{"compound": "ZrPdAuIn", "space_group": "F-43m", "system": "ε_biax = -1% in the (111) plane", "method": "hybrid DFT (HSE06)", "theoretical band gap [eV]": 0.00}
{"compound": "Er2Pt2In", "space_group": "P4/mbm", "method": "SevenNet-0 (machine-learned potential)", "remark": "without LO-TO splitting", "highest zone-center phonon [cm-1]": 130}
{"compound": "Co3Cu", "space_group": "P-6m2", "system": "ε_biax = -0.8% in the (0001) plane", "method": "rSCAN", "density of states within about 0.2 eV of the Fermi level [states/eV per atom]": 0.859, "mean Fermi velocity [10⁵ m/s]": 3.130, "spin polarisation near the Fermi level [%]": -69.45, "largest spin moment on one atom [μB]": 1.784}
{"compound": "Cs2PdHg2Cl8", "space_group": "C2/m", "method": "SCAN+rVV10", "theoretical smallest direct gap [eV]": 2.259}
{"compound": "FeNi2Ga", "space_group": "P4/mmm", "system": "at 2.5 gigapascals", "method": "DFT (PBEsol)", "theoretical band gap [eV]": 0.00}
{"compound": "HgZn3Se4", "space_group": "I-42m", "method": "DFT (PBEsol)", "electron effective mass [m_e]": 0.05}
{"compound": "OsS2Cl12", "space_group": "C2/m", "method": "hybrid DFT (HSE06)", "theoretical band gap [eV]": 1.29}
{"compound": "Hf5Au", "space_group": "C2/m", "method": "SG4", "density of states within about 0.2 eV of the Fermi level [states/eV per atom]": 1.208}
{"compound": "Zr5Mn3", "space_group": "P4/mmm", "method": "DFT (PBEsol)", "density of states within about 0.2 eV of the Fermi level [states/eV per atom]": 1.253}
{"compound": "C18H10Cl2O2Se2", "space_group": "P-1", "system": "at 1 gigapascals", "method": "HSE06+D3", "theoretical band gap [eV]": 1.82}
{"compound": "HgInN3O6", "space_group": "R3", "method": "DFT (r2SCAN)", "volume [Å³/atom]": 14.8}
{"compound": "ordered CdMnS0.5Se1.5", "space_group": "P1", "method": "DFT (PBEsol)", "largest spin moment on one atom [μB]": 4.128}
{"compound": "Na3AsS4 (sodium thioarsenate)", "space_group": "Pmn2_1", "method": "DFT (r2SCAN)", "remark": "doubtful", "electron effective mass [m_e]": 0.75}
{"compound": "Sn2TiS6", "space_group": "P-31m", "method": "DFT-LDA", "remark": "without LO-TO splitting", "highest zone-center phonon [cm-1]": 332}
{"compound": "Mg3ZnHg2S4Se2", "space_group": "P1", "method": "AM05", "hole mass (harmonic mean over directions) [m_e]": 0.456}
{"compound": "Zn2PN3", "space_group": "Cmc21", "method": "DFT (r2SCAN)", "lattice constant a [Å]": 9.336, "lattice constant b [Å]": 5.451, "lattice constant c [Å]": 4.925, "density [g/cm³]": 5.400, "mean distance to the nearest neighbour [Å]": 1.755, "experimental value": "a = 9.378, b = 5.477, c = 4.924 Å (powder X-ray diffraction, on the paper's own axes)"}
{"compound": "Ba4Sr3MgSi4", "space_group": "Pm", "method": "r2SCAN0", "theoretical smallest direct gap [eV]": 1.291}
{"compound": "trirutile magnesium tantalate", "system": "+1.5% strain applied along the [110] axis", "method": "DFT (r2SCAN)", "volume [Å³/atom]": 11.5, "experimental value": "unstrained MgTa2O6 (P42/mnm): volume 11.38 Å³/atom (diffraction)"}
{"compound": "MnSiAl2", "space_group": "I4/mmm", "method": "DFT-LDA", "remark": "doubtful", "transverse speed of sound in a polycrystal [km/s]": 3.620, "elastic Debye temperature [K]": 515.4}
{"compound": "ordered Zr0.5Ti0.5S2", "space_group": "P2/m", "method": "rev-vdW-DF2", "volume [Å³/atom]": 20.7}
{"compound": "MoPt3", "space_group": "R-3m", "method": "EAM (force field)", "shear modulus (Hill average) [GPa]": 45.17, "Young's modulus (Hill average) [GPa]": 127.3, "elastic constant C11 [GPa]": 318.1, "elastic constant C12 [GPa]": 202.6, "elastic constant C13 [GPa]": 183.3, "elastic constant C33 [GPa]": 324.3}
{"compound": "MgCdCoAs2O8", "space_group": "P1", "system": "ε_biax = -0.8% in the (001) plane", "method": "r2SCANh", "magnetic moment [μB/atom]": 0.23}
{"compound": "In2O3 (indium oxide)", "space_group": "C2/m", "system": "at 15 gigapascals", "method": "DFT (r2SCAN)", "electron effective mass [m_e]": 0.19, "experimental value": "In2O3 (cubic, Ia-3) at ambient pressure: electron mass 0.3 m_e"}
{"compound": "BaSrIrO4", "space_group": "Cmmm", "method": "mBEEF", "remark": "doubtful: it includes the strain energy of another functional's geometry", "energy relative to the Cmcm order [meV/atom]": -5.367}
{"compound": "C40 vanadium disilicide", "system": "-1% strain applied along the [0001] axis", "method": "PET-OMat-S (machine-learned potential)", "energy relative to the unstrained cell [meV/atom]": 1.475, "uniaxial stress, positive in tension [GPa]": -3.755}
{"compound": "MgMnCoPt", "space_group": "F-43m", "method": "hybrid DFT (HSE06)", "density of states within about 0.2 eV of the Fermi level [states/eV per atom]": 0.431, "spin polarisation near the Fermi level [%]": -33.87, "shear modulus (Hill average) [GPa]": 39.32, "Young's modulus (Hill average) [GPa]": 103.8, "elastic constant C11 [GPa]": 121.3, "elastic constant C12 [GPa]": 83.60}
{"compound": "SnHg2ZnTe4", "space_group": "R3m", "method": "vdW-DF2", "formation energy [eV/atom]": -0.12}
{"compound": "Hf2ZrTiO8", "space_group": "Pm", "system": "+2% uniaxial strain along [001]", "method": "DFT (PBEsol)", "longest distance from Ti to its first shell of neighbours [Å]": 2.007, "mean transverse strain [%]": -0.841}
{"compound": "AgNi3Cu2", "space_group": "P-3m1", "method": "PET-OMat-S (machine-learned potential)", "elastic constant C44 [GPa]": 52.31, "Poisson's ratio (Hill average)": 0.326, "longitudinal speed of sound in a polycrystal [km/s]": 5.037, "transverse speed of sound in a polycrystal [km/s]": 2.558, "elastic Debye temperature [K]": 371.1}
{"compound": "In3NiAl3Ge2", "space_group": "P-62m", "method": "DFT-LDA", "remark": "doubtful: it includes the strain energy of another functional's geometry", "formation energy [eV/atom]": -0.07}
{"compound": "TmAgTe2", "space_group": "P-42_1m", "method": "DFT (PBEsol)", "magnetic moment [μB/atom]": 0.43}
{"compound": "In4Al2N3As3", "space_group": "P3m1", "system": "at 6 gigapascals", "method": "DFT (PBEsol)", "volume [Å³/atom]": 18.3}